Computed values

BEEF-vdW gives body-centered cubic Na an isotropic shear modulus of 2.22 GPa, a polycrystalline elastic modulus E of 6.06 GPa, a Poisson's ratio of a randomly oriented polycrystal of 0.365, a C11 of 8.0 GPa, a C12 of 7.2 GPa and a C13 of 7.2 GPa. As measured, it has a shear modulus of 2.1 GPa (Voigt-Reuss-Hill average of measured elastic constants), a Young's modulus of 3.9 GPa (polycrystal, 295 K, nanoindentation), a Poisson's ratio of 0.342 (bcc), a C11 of 7 GPa (bcc, single crystal, 298 K) and a C12 of 6.2 GPa (bcc, 298 K).